DFT results

compound, space group, case, functional, result, observed
MgCuAl2, Cmcm, compare: elements, PBE, volume per atom (PBE) 16.62 Å3/atom; GGA-PBE formation energy E_form -0.186 eV/atom, "volume 16.55 Å³/atom (diffraction), formation enthalpy -63.22 kJ/mol, or -0.1638 eV/atom"
Sr5AuBi3, P63/mcm, -, r²SCAN, ρ 6.61 g/cc; energy relative to competing phases -46 meV per atom; cohesive energy 3.23 eV/atom; density of states at the Fermi energy 0.04 per eV per atom, -
Hf2NiP2, P63/mmc, -, r²SCAN, occupied Ni d-state mismatch relative to copper 0.38 eV, -
LiCaC2N, Cm, -, PBEsol, theoretical energy gap 2.18 eV, -
EuBeSiO4, I-4, -, r²SCAN+rVV10, largest local moment 6.76 μ_B; saturation magnetisation μ_0M_s 0.95 T; ferromagnetic stabilization energy relative to the lowest competing magnetic order 1.3 meV per magnetic atom, -
Ti2CrC3, Immm, -, r²SCAN, heat of formation -0.59 eV/atom, -
MnVSe2, P-3m1, -, r²SCAN, net spin moment 0.00 Bohr magnetons per atom, -
Zn2VO(PO4)2, I4cm, -, r²SCAN+U, net spin moment 0.00 Bohr magnetons per atom, -
LaCo4Mn3O12, Im-3, -, PBE, largest local moment 3.12 μ_B; saturation magnetisation μ_0M_s 0.00 T; ferromagnetic stabilization energy relative to the lowest competing magnetic order -41 meV per magnetic atom, -
ZrPd2Zn, P63/mmc, -, PBEsol, cell volume per atom 16.6 Å3/atom, -
GaF3, R-3, -, DD-r²SCANH with spin-orbit coupling, theoretical energy gap 12.28 eV, GaF3 (R-3c): band gap 9.8 eV
Ca2FeTiO6, P21/c, -, r²SCAN+U, heat of formation -2.81 eV/atom, -